DFT (LDA) gives BaHfN2 [I-42d] a calculated bandgap energy of 2.24 eV. When BaHfN2 (P4/nmm) is measured, the band gap is 2.17 eV (polycrystal, optical absorption edge).

r2SCAN+D4 predicts that Ga2Se3 [Cm] has a volume per atom of 27.0 Å³ per atom. Experiment gives Ga2Se3 (Cc) a volume of 24.56 Å³/atom (diffraction).

DFT-HSE06 predicts that Ta2GeC [P63/mmc] has an elastic stiffness constant C33 of 334.2 GPa, an elastic stiffness constant C44 of 199.8 GPa, a Hill-averaged Poisson ratio of 0.275, a vL (polycrystal) of 5.428 km/s, a transverse sound velocity vt of the polycrystalline aggregate of 3.022 km/s and a θD from the mean sound velocity of 415.1 K.

DFT-HSE06 predicts that Al4Ga2PNAs4 [Cm] (+1.5% [001]/[010] shear strain) (remark: without LO-TO splitting) has a top zone-centre optical mode of 620 cm^-1.

DFT (LDA) predicts that YBS3 [C2/m] has a volume per atom of 17.1 Å³ per atom.

SevenNet-0 (machine-learned potential) predicts that BaRh2GaAs [I4mm] (-0.5% biaxial strain in the (100) plane) has a volume per atom of 21.4 Å³ per atom.

DFT-r2SCAN predicts that Mg3HgSeTe3 [P3m1] has a density of 4.729 g/cm3, a mean nearest-neighbour distance of 2.722 Å, an a-axis lattice constant of 4.514 Å, a lattice constant c of 14.63 Å and a mean Mg-site bond distance (CN = 4) of 2.741 Å.

MVS predicts that GaAl2PBi2 [P3m1] (on the lattice of GaAl2PSb2) has a density of states within about 0.2 eV of the Fermi energy of 0.030 states/eV per atom.

DFT-HSE06 gives YSi2 [P6/mmm] a volume per atom of 18.9 Å³ per atom. When it is measured, the volume is 17.71 Å³/atom (diffraction).

DFT-PBEsol gives AlIn5As2Sb4 [P3m1] (remark: without LO-TO splitting) a top zone-centre optical mode of 334 cm^-1.

DFT-r2SCAN gives CaSWO6 [P3] an elastic stiffness constant C33 of 63.82 GPa, an elastic stiffness constant C44 of 34.94 GPa, a Hill-averaged Poisson ratio of 0.300, a vL (polycrystal) of 4.464 km/s, a transverse sound velocity vt of the polycrystalline aggregate of 2.386 km/s and a θD from the mean sound velocity of 333.0 K.

PBEsol+D3(BJ) gives LiNaS [F-43m] a heat of formation of -1.25 eV atom⁻¹.

r2SCAN+rVV10 predicts that Ag2Au2TeSe [Cmm2] (remark: doubtful: it includes the strain energy of another functional's geometry) has a heat of formation of -0.05 eV atom⁻¹.

DFT-HSE06 predicts that Rb3TeF [Pm-3m] (+2% biaxial strain in the (001) plane) (remark: without LO-TO splitting) has a top zone-centre optical mode of 189 cm^-1.

OFR2 gives Sn2Al2Se3S [Fmm2] a volume per atom of 25.0 Å³ per atom.

HISS gives AgLaN [P4/nmm] a density of states within about 0.2 eV of the Fermi energy of 0.148 states/eV per atom, a Hill-averaged shear modulus GH of 53.63 GPa, an E_VRH of 134.8 GPa, an elastic stiffness constant C11 of 182.4 GPa, an elastic stiffness constant C12 of 71.65 GPa and an elastic stiffness constant C13 of 47.53 GPa.